Simulation summary

Task: estimate the GGA-PBE result for B2 RuTi [No. 221].
Answer: volume 14.6 Å³/atom
Experiment gives it a volume of 14.42 Å³/atom (diffraction).